Computed values

orthorhombic GaIn2AsSb2 in Imm2, No. 44 by r2SCAN meta-GGA (remark: without LO-TO splitting) => highest Γ-point phonon frequency 223 1/cm
Ba2Sr2P2O in I4/mmm by MACE-MPA-0 (machine-learned potential) => arithmetic mean of the Voigt and Reuss shear moduli 29.52 GPa, Hill-averaged Young's modulus 73.62 GPa, elastic constant C11 108.3 GPa, elastic constant C12 28.17 GPa, elastic constant C13 23.47 GPa, elastic constant C33 76.63 GPa
hexagonal PdLuSi in P6_3/mmc, No. 194 by N12 => computed band gap E_g 0.00 eV
tetragonal GaZn2BaGe in I-4m2, No. 119 by DFT (PBEsol) => cell volume per atom 21.2 Å3/atom
orthorhombic RhLaGe3 in Fmm2, No. 42 by r2SCAN meta-GGA => computed band gap E_g 0.00 eV; vs expt.: RhLaGe3 (I4mm): band gap = 0 eV (a metal, no gap)
rhombohedral Rh3InBa2O8 in R3m, No. 160 by r2SCAN meta-GGA => m_e* 1.98 m₀
trigonal ZrNaCsF6 in P312, No. 149 by r2SCAN meta-GGA => transverse elastic wave velocity in the polycrystal 1.570 km/s, Debye characteristic temperature from elastic data 190.5 K
monoclinic ZnGe4O9 in C2, No. 5 by r²SCAN+rVV10 => computed band gap E_g 2.79 eV
tetragonal Ga2Rh in I4/mcm, No. 140 by DFT (PBEsol) => ΔE_f -0.48 eV/atom
trigonal CrHfSi2C4 in P3m1, No. 156, lattice fixed to that of HfTaSi2C4 by DFT (PBEsol) => lowest optical-branch frequency at the BZ center (negative for an imaginary mode) 58.48 1/cm
hexagonal sodium phosphide in P6_3/mmc, No. 194 by DFT-LDA => cell volume per atom 21.8 Å3/atom; vs expt.: volume = 23.32 Å³/atom (165 K, diffraction)
tetragonal AuNb7 in P4/mmm, No. 123 by HSE12s => near-Fermi-level density of states (DOS, window half-width ≈ 0.2 eV) 0.711 states/eV per atom
tetragonal ZnYAsO in P4/nmm, No. 129, lattice fixed to that of YZnPO by r2SCAN meta-GGA => average nearest-neighbor distance 2.369 Å, average As-site bond length (4 nearest neighbors) 2.512 Å
cubic RhMgAgH6 in F-43m, No. 216 by RPA@r²SCAN => ΔE_f -0.08 eV/atom
monoclinic SnSe2O6 in P2_1/c, No. 14, under biaxial strain of +2.4% in the (100) plane by r2SCAN meta-GGA (remark: without LO-TO splitting) => highest Γ-point phonon frequency 880 1/cm
triclinic PuCs2Br3Cl3 in P1, No. 1 by PBEsol+U => magnetic moment per atom 0.44 Bohr magnetons per atom
hexagonal SrCa2Cl6 in P-62m, No. 189, lattice fixed to that of Ca2SrBr6 by MACE-MPA-0+D3(BJ) (machine-learned potential) => lowest optical-branch frequency at the BZ center (negative for an imaginary mode) -104.6 1/cm
orthorhombic Cd6S5Se in C222, No. 21 by DFT-LDA => computed band gap E_g 0.69 eV
orthorhombic rubidium tetrafluoroaurate in Immm, No. 71 by DFT (PBEsol) => ω_max(Γ) of the simulation cell 585.2 1/cm
cubic IrLiCs2Cl6 in Fm-3m, No. 225 by PET-MAD-S 1.6 (machine-learned potential) => arithmetic mean of the Voigt and Reuss shear moduli 12.18 GPa, Hill-averaged Young's modulus 31.52 GPa, Hill-averaged Poisson ratio 0.294, longitudinal sound speed in the polycrystalline material 3.089 km/s, transverse elastic wave velocity in the polycrystal 1.668 km/s, Debye characteristic temperature from elastic data 187.8 K
SnTe2 in P63/mmc by vdW-DF3-opt2 (remark: doubtful) => lowest optical-branch frequency at the BZ center (negative for an imaginary mode) -32.75 1/cm
tetragonal Ga2ZnSc3 in P4/mmm, No. 123 by rVV10 => near-Fermi-level density of states (DOS, window half-width ≈ 0.2 eV) 0.610 states/eV per atom
beta-tin, under biaxial strain of +0.8% in the (100) plane by r2SCAN meta-GGA => cell volume per atom 27.8 Å3/atom; vs expt.: unstrained Sn (I41/amd): volume = 27.06 Å³/atom (298 K, diffraction)
trigonal Zn6HgCdS8 in P3m1, No. 156 by PET-MAD-S 1.6 (machine-learned potential) => cell volume per atom 21.0 Å3/atom